Computed values

We ran Stillinger-Weber (force field) on a (010)-oriented ordered CdS₀.₂₅Se₀.₂₅Te₀.₅ surface (space group #8) (thickness t = 11.0 Å) and found that its surface energy γ is 0.65 J m⁻².
When a (100)-oriented ordered Ge₀.₅Si₀.₅O₂ surface (space group #65) (thickness t = 15.3 Å) is calculated with r2SCAN, the surface energy γ is 1.38 J m⁻².
When B substituting for Be in alpha-quartz BeF2 (space group P3121) (1 in 9) is calculated with PBEsol, the calculated largest energy gap near the Fermi level is 7.676 eV and the calculated E_LUMO − E_HOMO is 0.000 eV.
When a neutral molybdenum self-interstitial in molybdenum (Mo) (space group #229) (relative to the pure elements, supercell of 32 atoms) is calculated with MACE-MPA-0 (machine-learned potential), the formation energy E_f is 8.76 eV.
We ran PBE on a (001)-oriented SnGeSi surface (space group #12) (10.6 Å thick hydrogen-passivated film) and found that its calculated band-gap energy is 0.74 eV.
We ran PBEsol on Ga₇As₂P₂Sb₃ (space group #1) and found that its cell volume per atom is 24.7 Å3/atom.
When a neutral nitrogen vacancy (site 1 of 2) in Al₅N₂P₂As (space group #160) (30 atoms per supercell) is calculated with AM05, the density of states N(E) averaged over approximately EF ± 0.4 eV is 0.133 states/eV per atom.
We ran PBEsol on LaMnSi₂ (space group #63) and found that its a is 4.109 Å, its unit cell dimension b is 17.53 Å, its c is 3.990 Å, its theoretical density is 5.778 g/cm3, its avg. NN distance rNN is 2.538 Å and its minimum nearest-neighbour distance is 2.343 Å. Measurements on it find a = 4.191, b = 17.68, c = 4.073 Å (293 K, diffraction, on the paper's own axes).
We ran r2SCAN on Y4As2S3 (space group P-6m2) and found that its bulk modulus K is 69 GPa.
When a neutral oxygen vacancy (site 3 of 5) in K₂SbNbO₆ (space group #6) (relative to the pure elements, supercell of 30 atoms) is calculated with SevenNet-0 (machine-learned potential), the formation energy E_f is 3.50 eV.
When beta′-AgZn (space group #221) is calculated with PBE, the calculated band-gap energy is 0.00 eV. As measured, AgZn (phase not stated) has a band gap of 0 eV (metallic, no gap).
When a (11-20)-oriented InBAs₂ surface (space group #156) (thickness t = 3.8 Å) is calculated with PBEsol, the electron affinity is 4.35 eV.